{"compound": "rutile O2Sn", "space_group": "P4_2/mnm", "system": "-1.5% (100) biaxial strain", "method": "r²SCAN", "cell volume per atom [A^3/atom]": 12.0, "measured": "unstrained O2Sn (P42/mnm): volume 11.92 Å³/atom (diffraction)"}